GaBNSb (P3m1, no. 156) / PBEsol (remark: doubtful) / direction-averaged Drude plasma frequency: 2.790 eV / ħω_p,c: 1.947 eV / ρ × λ parallel to the c axis: 73.94 10⁻¹⁶ Ω m²
Sc₃Se₂S (Immm, no. 71), ε_[001] = -1%, uniaxial / SevenNet-0 (machine-learned potential) / E(ε) − E(0): 0.369 meV atom⁻¹ / stress along the uniaxial loading direction (positive for tension): -0.610 GPa
ordered Ag₂ZnSiSe₁.₅S₂.₅ (P1, no. 1), ε_[100] = +3%, uniaxial / PBEsol (remark: without LO-TO splitting) / highest optical phonon frequency at Γ: 492 cm^-1
Hf₃ZrCN₂ (I4mm, no. 107) / r2SCAN / mass per unit volume: 11.54 g/cc / average distance from each atom to its closest neighbor: 2.247 Å / a: 4.560 Å / c: 9.232 Å / average Zr-site bond length (5 nearest neighbors): 2.271 Å
ordered MgS₀.₂₅Se₀.₅Te₀.₂₅ (R3m, no. 160) / TASK / effective mass of electrons: 0.28 m₀
RhCu₂Al₃ intermetallic (Cmmm, no. 65) / r2SCAN (remark: doubtful) / direction-averaged Drude plasma frequency: 5.536 eV
Sc2C3N6 (C2/m) / PBEsol / bulk modulus: 125 GPa
Nb₇Cu intermetallic (P4/mmm, no. 123), lattice fixed to that of Nb₇Au / HSE06 / theoretical energy band gap: 0.0 eV
LaScSbTe (R3m, no. 160) / PBEsol / Debye characteristic temperature from elastic data: 248.7 K
W2Nb2GeSi7 (P4mm) / MACE-MPA-0 (machine-learned potential) / G_VRH: 146.6 GPa / polycrystalline Young's modulus (Hill): 361.3 GPa / elastic stiffness constant C11: 354.0 GPa / elastic stiffness constant C12: 154.0 GPa / elastic stiffness constant C13: 129.2 GPa / elastic stiffness constant C33: 510.1 GPa
Hf₂Ti₂CN₃ (Cmmm, no. 65) / MACE-MPA-0 (machine-learned potential) / average volume per atom: 11 A^3/atom
ordered Zr₀.₂₅Hf₀.₇₅N (I4/mmm, no. 139), lattice fixed to that of ZrTi₃N₄ / r2SCAN+SOC / density of states within about 0.2 eV of the Fermi energy: 0.251 states/eV per atom
BaSrCaS₃ (barium strontium calcium sulfide) (C2/m, no. 12) / r2SCAN+D4 / ⟨ε∞⟩: 4.473 / mean long-wavelength refractive index: 2.115
Rh₂Cd₃AuZn₆ intermetallic (I4mm, no. 107) / r2SCAN / average volume per atom: 16 A^3/atom
ordered ZnS₀.₇₅Te₀.₂₅ (P3m1, no. 156) / PET-OMAD-S (machine-learned potential) / average volume per atom: 21 A^3/atom
Ruddlesden–Popper K₂SrTa₂O₇, at p = 6 GPa / r2SCAN / softest optical mode frequency at q = 0 (negative if unstable): 70.56 cm^-1 / ⟨ε∞⟩: 3.889 / mean long-wavelength refractive index: 1.972 / birefringence Δn (ne − no): -0.096
H₄SnP₂F₂ (C2/m, no. 12) / vdW-DF3-opt2 / theoretical minimum vertical band gap: 1.280 eV
chalcopyrite AgTlSe2 (I-42d) / r2SCAN+SOC / average volume per atom: 29 A^3/atom; vs observed: AgTlSe2 (P-31m): volume = 28.01 Å³/atom (diffraction)
cubic ZnO₂ / PBEsol / static εr: 11
ScBi2S4Br (C2/m) / PBEsol (remark: doubtful: it relaxed to a cell whose proportions differ from the given one's by over 8%) / formation energy per atom: -1.0 eV per atom
ordered Cd₀.₅Mg₀.₅S₀.₅Se₀.₅ (R3m, no. 160), -0.75% isotropic strain within the (0001) plane / PBEsol (remark: doubtful) / ⟨ε∞⟩: 5.638 / mean long-wavelength refractive index: 2.374
Ba2Au4ZnGaIn2 (C222), +2% biaxial strain in the (001) plane, other dimensions held / PBEsol (remark: without LO-TO splitting) / highest optical phonon frequency at Γ: 144 cm^-1
KLiMgSe₂ (potassium lithium magnesium selenide) (I4̄m2, no. 119) / PBEsol / static εr: 11
cubic double perovskite Sr₂AlNbO₆, +1% isotropic strain within the (111) plane / HSE06 / a: 7.811 Å / mass per unit volume: 5.453 g/cc / average distance from each atom to its closest neighbor: 2.095 Å / minimum first-shell coordination distance d_min of Nb: 1.978 Å / longest Nb bond length in the first coordination shell: 1.978 Å / (111) out-of-plane strain: -0.531 %; vs observed: unstrained Sr2AlNbO6 (Fm-3m): a = 7.786 Å (experimental cell edge)
ordered In₀.₂₅Al₀.₇₅P₀.₂₅Sb₀.₇₅ (R3m, no. 160), ε_[112̄0] = -2%, uniaxial / DD-r2SCANH+SOC / theoretical energy band gap: 0.9 eV
RbSrCO3F (P-6m2) / r2SCAN / average volume per atom: 17 A^3/atom; vs observed: volume = 16.65 Å³/atom (293 K, diffraction)
Mn₃ZnC (manganese zinc carbide) (Pm3̄m, no. 221), +1.2% isotropic strain within the (110) plane / PBEsol+DMFT / theoretical energy band gap: 0.0 eV
2H-MoTe2 (P63/mmc), -2% biaxial strain in the (0001) plane / r2SCAN+rVV10 / a: 3.475 Å / c: 14.36 Å / mass per unit volume: 7.765 g/cc / average distance from each atom to its closest neighbor: 2.711 Å / minimum first-shell coordination distance d_min of Te: 2.711 Å / longest Te bond length in the first coordination shell: 2.711 Å; vs observed: unstrained MoTe2 (2H (α), P63/mmc): a = 3.522 Å; unstrained MoTe2 (hexagonal, P63/mmc): density = 7.7 g/cm³ (298 K)
Fe₂P (iron phosphide) (I4/mcm, no. 140) / SevenNet-l3i5 (machine-learned potential) / average volume per atom: 11 A^3/atom; vs observed: Fe2P (P-62m): volume = 11.46 Å³/atom (diffraction)
ZrV₅Ga₂N₂ (zirconium vanadium gallium nitride) (Amm2, no. 38) / PBEsol / formation energy per atom: -0.8 eV per atom
NbW₂Pd₃ intermetallic (P4/mmm, no. 123) / r2SCAN+SOC / formation energy per atom: 0.0 eV per atom
ordered Ga₀.₂₅Al₀.₇₅Sb (Pmm2, no. 25) / WC / theoretical energy band gap: 0.7 eV